Simulation summary

compound & space group & case & method & remark & result & measured \\
\hline
Al1 Nb3 Ru4 & No. 166 & - & PBEsol & - & lowest Γ-point phonon frequency excluding acoustic modes (imaginary reported as negative) 93.01 cm-1 & - \\
KFeO6Cl & P312 & at 5 GPa & vdW-DF-C09 & doubtful: the gap is so narrow that the bands may be crossed or inverted & calculated VBM–CBM gap 0.09 eV & - \\
O5 Sr4 Zn1 & No. 87 & - & HSE06 & - & calculated direct gap E_g,dir 4.084 eV & - \\
As1 Br2 Pb4 Sb1 & No. 119 & +4.5% biaxial strain in the (001) plane & WC & - & strain energy 38.44 meV/atom; average in-plane stress (σ_xx + σ_yy)/2 (tensile > 0) 3.819 GPa & - \\
ordered Sn0.2Ge0.4Si0.4 & No. 44 & - & SevenNet-0 (machine-learned potential) & without LO-TO splitting & highest optical phonon frequency at Γ 394 cm-1 & - \\
As2 Ca3 Hg3 Sb1 & No. 189 & - & MACE-MPA-0 (machine-learned potential) & - & E_f -0.60 eV atom⁻¹ & - \\
In7P2As3Sb2 & R3m & +1% uniaxial strain along [0001] & PET-OMat-S (machine-learned potential) & - & V/N 30.8 Å3/atom & - \\
ordered Sn0.5Ge0.5 & No. 186 & - & SCAN & - & mean density of states in a window of roughly ±0.2 eV centred on E_F 0.030 states/eV per atom; total-energy difference E − E_P21 -93.22 meV/atom & - \\
Bi1 Cs1 Na2 & No. 225 & - & PBEsol+D3 & doubtful: the gap is so narrow that the bands may be inverted & conduction-band effective mass 0.03 m0 & - \\
ordered GaSi0.5Ge0.5O3 & No. 157 & at 9 GPa & HSE06 & - & relative change in volume ΔV/V_0 -5.542 % & - \\
Au1 Cs3 Ge4 & No. 59 & - & r2SCAN & - & V/N 36.7 Å3/atom & volume = 35.69 Å³/atom (diffraction) \\
Ga2 La1 Lu1 Ni4 & No. 187 & - & mBEEF & - & mean density of states in a window of roughly ±0.2 eV centred on E_F 0.548 states/eV per atom & - \\
Ba1 Cu2 O2 & No. 141 & - & optB88-vdW & - & V/N 16.6 Å3/atom & volume = 16.48 Å³/atom (diffraction) \\
Fe1 Ir4 Rh1 & No. 38 & - & PET-OMat-S (machine-learned potential) & - & K_0 210 GPa & - \\
orthorhombic CdSnO3 & - & - & MACE-MPA-0 (machine-learned potential) & - & E_f -1.56 eV atom⁻¹ & - \\
Ba1 Fe1 La1 O6 Sn1 & No. 7 & on the lattice of SrLaFeSnO6 & CAM-B3LYP & - & calculated VBM–CBM gap 6.27 eV & - \\
Mo1 Nb9 & No. 123 & - & SevenNet-l3i5 (machine-learned potential) & without LO-TO splitting & highest optical phonon frequency at Γ 199 cm-1 & - \\
Cu2 Ga1 Mg1 & No. 119 & - & PBEsol & - & V/N 13.9 Å3/atom & - \\
C2 Ta1 W2 & No. 166 & - & PBEsol & - & E_f -0.27 eV atom⁻¹ & - \\
Co3 Mo1 Ru4 & No. 35 & at 1.5 GPa & r2SCAN & - & unit cell dimension a 5.322 Å; lattice parameter b 8.304 Å; c lattice constant 4.602 Å; density 11.05 g cm⁻³; average nearest-neighbor distance ⟨d_NN⟩ 2.556 Å; shortest Co–neighbor distance in the first coordination shell 2.534 Å & - \\
Ca1 O3 Zr1 & No. 167 & - & PBEsol & - & V/N 13.0 Å3/atom & Ca1 O3 Zr1 (Pm-3m): volume = 12.99 Å³/atom (diffraction) \\
C40 CrSi2 & P6222 & +2% uniaxial strain along [11-20], other dimensions held & r²SCAN50 & - & calculated VBM–CBM gap 3.92 eV & unstrained CrSi2 (C40 hexagonal, P6222): band gap = 0.35 eV (indirect) \\
Sc4SbTe4 & C2/m & - & r2SCAN & - & V/N 28.0 Å3/atom & - \\
S3 Zr2 & No. 12 & - & rSCAN & - & mean density of states in a window of roughly ±0.2 eV centred on E_F 0.467 states/eV per atom & - \\
Al3 In2 N7 Sc2 & No. 8 & -2.4% uniaxial strain along [010] & PBEsol & - & V/N 10.4 Å3/atom & - \\
In3 S4 Se2 Y3 & No. 1 & - & evGW0@r²SCAN & - & calculated direct gap E_g,dir 1.586 eV & - \\
In3 La1 Mg4 & No. 123 & - & HSE06 & - & calculated VBM–CBM gap 0.00 eV & - \\
Co2 Ru3 Sc6 & No. 71 & - & SevenNet-l3i5 (machine-learned potential) & - & K_0 99 GPa & - \\
O8 Sn1 Sr2 Ti2 & No. 12 & - & PBEsol & - & E_f -2.84 eV atom⁻¹ & - \\
CsCl-type CoSi & Pm-3m & -1.5% biaxial strain in the (001) plane & r²SCAN-L & - & magnetization M 0.34 μ_B/atom & - \\
NbTi2O6 & P312 & - & SevenNet-l3i5 (machine-learned potential) & without LO-TO splitting & highest optical phonon frequency at Γ 608 cm-1 & - \\
VGe2 & Pnma & - & r2SCAN & - & mean density of states in a window of roughly ±0.4 eV centred on E_F 0.666 states/eV per atom; shear modulus (VRH average) 93.42 GPa; Hill Young's modulus E_H 228.8 GPa; ν_VRH 0.225; polycrystalline longitudinal elastic wave velocity v_l 6.063 km/s; v_t (polycrystal) 3.613 km/s & - \\